Calculated properties

At the r2SCAN+U level, VO (space group R-3m) shows a density of 5.49 g/cm³ and an energy above competing phases of 27 meV/atom. As measured, VO (Fm-3m) has a density of 5.6 g/cm³.
At the HSE06 level, SrCaAg2P2 (space group Pnnm) shows a calculated least direct gap of 0.77 eV, a density of 5.04 g/cm³ and an energy above competing phases of 24 meV/atom.
At the r²SCAN level, NaCuFe2S4 (space group I-4) shows a largest atomic moment of 3.40 μB, a magnetisation of 0.00 T and a lead of parallel spins over the best other order of -459 meV per magnetic atom.
According to r²SCAN, Eu2BrClF2 (space group P21/m) has a formation energy of -3.34 eV/atom.
According to r²SCAN, MnHfO3 (space group Pnma) has a formation energy of -2.98 eV/atom.
According to r2SCAN0, RbLi4F5 (space group I4_1/amd) has an energy above competing phases of 49 meV/atom.
According to r2SCAN+rVV10, PbTa(BF4)F6 (space group P1) has a calculated band gap of 6.16 eV.
According to r2SCANh, Ba3PoO6 (space group P2_1/c) has a volume of 17.9 Å³/atom.
According to PBE+D3, (H3O)Cl5 (space group Cm) has a density of 1.79 g/cm³.
According to r²SCAN, the ScOs(110) surface (space group Pm-3m) has a surface energy of 2.06 J/m2.
At the PBEsol level, MgCd2Bi2 (space group C2/c) shows a volume of 27.3 Å³/atom.
At the r²SCAN level, dysprosium tungstate (space group C2/c) shows a volume of 13.4 Å³/atom. When Dy2W3O12 (C2/c) is measured, the volume is 13.48 Å³/atom (diffraction).
According to r²SCAN, Mg2Ru4SnSb (space group P4/mmm) has a net magnetic moment of 0.00 μB/atom.
According to r²SCAN, divanadium hydride (space group P3_221) has a density of 5.88 g/cm³, a cohesive energy of 4.05 eV/atom and a states at Fermi level of 0.88 per eV per atom.
According to r2SCAN+rVV10, Tl2Ag2ZrSe4 (space group C2/m) has a formation energy of -0.73 eV/atom.
According to HSEsol, BaAl2TeSe3 (space group C2) has a calculated least direct gap of 3.58 eV, a calculated band gap with spin-orbit coupling of 3.28 eV, a density of 4.45 g/cm³ and an energy above competing phases of 24 meV/atom.
At the r²SCAN level, V3Ni2Al13 (space group I4/mmm) shows a volume of 14.7 Å³/atom.
At the r²SCAN level, Mo6Co16Si7 (space group Fm-3m) shows a density of 8.54 g/cm³, a cohesive energy of 5.13 eV/atom and a states at Fermi level of 0.71 per eV per atom.
According to r²SCAN, MnGe5As2 (space group P3m1) has a density of 5.11 g/cm³, an energy above competing phases of 93 meV/atom, a cohesive energy of 3.58 eV/atom and a states at Fermi level of 0.16 per eV per atom.
At the r²SCAN level, BaReO3 (space group C2/m) (treated as non-magnetic) shows a volume of 17.2 Å³/atom.
At the r2SCAN+D4 level, Lu(OH)Br2 (space group P-1) shows a calculated band gap of 5.10 eV.
According to r2SCAN+rVV10, KCuZnTe2 (space group I-4m2) has a net magnetic moment of 0.00 μB/atom.
According to r2SCAN+rVV10, Na2TcCl6 (space group R-3) has a formation energy of -1.55 eV/atom.
According to r²SCAN, BaAuRuO5 (space group Imma) has a largest altermagnetic splitting of 0.34 eV, a mean altermagnetic splitting of 0.066 eV and a lead of the best altermagnetic order over the best other of -16.9 meV per magnetic atom.
According to r²SCAN, MgTa2Si2 (space group P4/mbm) has a density of 9.30 g/cm³, a cohesive energy of 5.72 eV/atom and a states at Fermi level of 0.49 per eV per atom.
According to r²SCAN, CsHf3TlBi4 (space group P6/mmm) (treated as non-magnetic) has a volume of 34.5 Å³/atom.
According to HSE06, potassium tetrafluoroaurate (space group Pm-3m) has a calculated band gap of 4.86 eV.
According to HSEsol, NaMg2AlTe4 (space group I-4) has a formation energy of -0.86 eV/atom.
At the r²SCAN level, CoNi5Ir (space group Cm) shows a formation energy of 0.00 eV/atom.
According to PBE, Ta2FeB2 (space group P4/mbm) has a shear modulus of 164.9 GPa and a Young's modulus of 410 GPa.
According to PBE, potassium hexafluorobismuthate (space group Fm-3m) has a formation energy of -2.21 eV/atom.
According to r2SCAN+U, KMo2F6 (space group I-4m2) has a largest atomic moment of 2.28 μB, a magnetisation of 0.00 T and a lead of parallel spins over the best other order of -44.7 meV per magnetic atom.